We ran HSE06+BSE on K2NiF4-type Ca₂GeO₄ (under biaxial strain of -0.75% in the (001) plane) and found that its index of refraction n at a wavelength of 589 nm accounting for electron-hole attraction is 2.018.
When orthorhombic GaY₃O₆ (space group No. 36) (uniaxial [100] strain of +2.4%) is calculated with HSE06+BSE, the index of refraction n at a wavelength of 589 nm accounting for electron-hole attraction is 2.052.
In the lab, unstrained TaKO3 (cubic perovskite, Pm-3m) shows a refractive index of 2.24 (single crystal, paraelectric phase). When cubic TaKO₃ (space group No. 221) (under +1.5% shear between [110] and [001]) is calculated with HSE06+BSE, the index of refraction n at a wavelength of 589 nm accounting for electron-hole attraction is 2.375.
We ran HSE06+BSE on orthorhombic Sn₂SiGeO₈ (space group No. 51) and found that its index of refraction n at a wavelength of 589 nm accounting for electron-hole attraction is 1.960.
When rhombohedral In₂ZnGeO₆ (space group No. 146) is calculated with G0W0+BSE, the index of refraction n at a wavelength of 589 nm accounting for electron-hole attraction is 2.107.
In the lab, ZrO2 (tetragonal, P42/nmc) shows a refractive index of 2.05 (film, visible region, approximate). We ran HSE06+BSE on t-ZrO₂ (under +0.75% shear between [001] and [110]) and found that its index of refraction n at a wavelength of 589 nm accounting for electron-hole attraction is 2.352.
When trigonal GaBN₂ (space group No. 156) ((0001) in-plane biaxial strain of +2%, no out-of-plane cell relaxation) is calculated with G0W0+BSE, the index of refraction n at a wavelength of 589 nm accounting for electron-hole attraction is 2.396.
When monoclinic ZnGeO₃ (space group No. 11) is calculated with HSE06+BSE, the index of refraction n at a wavelength of 589 nm accounting for electron-hole attraction is 1.887.
When thortveitite-type In₂Ge₂O₇ (under +3% shear between [001] and [010]) is calculated with HSE06+BSE, the index of refraction n at a wavelength of 589 nm accounting for electron-hole attraction is 1.955.
We ran HSE06+BSE on Ca4ZnO5 (space group I4) and found that its index of refraction n at a wavelength of 589 nm accounting for electron-hole attraction is 2.052.
When K2NiF4-type SnSr₂O₄ (space group No. 139) (external pressure of 1.5 GPa) is calculated with HSE06+BSE, the index of refraction n at a wavelength of 589 nm accounting for electron-hole attraction is 2.035.
We ran HSE06+BSE on Y3ScGa4O12 (space group Pm) and found that its index of refraction n at a wavelength of 589 nm accounting for electron-hole attraction is 2.081.
When orthorhombic ZnMgS₂ (space group No. 26) (uniaxial [010] strain of -2.4%) is calculated with HSE06+BSE, the index of refraction n at a wavelength of 589 nm accounting for electron-hole attraction is 2.403.
When rhombohedral CdAlBSnO₆ (space group No. 146) is calculated with HSE06+BSE, the index of refraction n at a wavelength of 589 nm accounting for electron-hole attraction is 1.954.
When monoclinic SnHfSr₂O₆ (space group No. 12) (external pressure of 10 GPa) is calculated with HSE06+BSE, the index of refraction n at a wavelength of 589 nm accounting for electron-hole attraction is 2.015.
We ran HSE06+BSE on rhombohedral InScMgSiO₆ (space group No. 146) (lattice fixed to that of MgAlInSiO₆) and found that its index of refraction n at a wavelength of 589 nm accounting for electron-hole attraction is 2.009.
When unstrained Ta2MgO6 (P42/mnm) is measured, the refractive index is 2.07 (in the basal plane, direct focusing in a polarizing microscope). When trirutile-type Ta₂MgO₆ (+3% uniaxial deformation along [110], cell otherwise fixed) is calculated with HSE06+BSE, the index of refraction n at a wavelength of 589 nm accounting for electron-hole attraction is 2.321.
When tetragonal BaRbCl₃ (space group No. 127) is calculated with HSE06+BSE, the index of refraction n at a wavelength of 589 nm accounting for electron-hole attraction is 1.727.
We ran HSE06+BSE on α-AgGaO2 (space group R-3m) (+1.6% uniaxial strain along [0001], other dimensions held) and found that its index of refraction n at a wavelength of 589 nm accounting for electron-hole attraction is 2.535.
Experimentally, AlCuS2 (I-42d) has a refractive index of 2.4 (chalcopyrite). We ran HSE06+BSE on chalcopyrite AlCuS₂ and found that its index of refraction n at a wavelength of 589 nm accounting for electron-hole attraction is 2.558.
Experiment gives HfO2 (phase not stated) a refractive index of 1.95 (infrared). We ran G0W0+BSE on orthorhombic HfO₂ (space group No. 60) and found that its index of refraction n at a wavelength of 589 nm accounting for electron-hole attraction is 2.141.
Experiment gives PbO (Pbcm) at ambient pressure a refractive index of 2.61 (mineral optics). When beta-PbO (space group Pbcm) (at 1 GPa) is calculated with HSE06+BSE, the index of refraction n at a wavelength of 589 nm accounting for electron-hole attraction is 2.916.
When tetragonal MoBi₂O₆ (space group No. 121) is calculated with G0W0+BSE, the index of refraction n at a wavelength of 589 nm accounting for electron-hole attraction is 2.594.
Measurements on Zn2SiO4 (willemite, R-3) find a refractive index of 1.69 (at 589 nm, single value listed). When Zn₂SiO₄-II is calculated with HSE06+BSE, the index of refraction n at a wavelength of 589 nm accounting for electron-hole attraction is 1.859.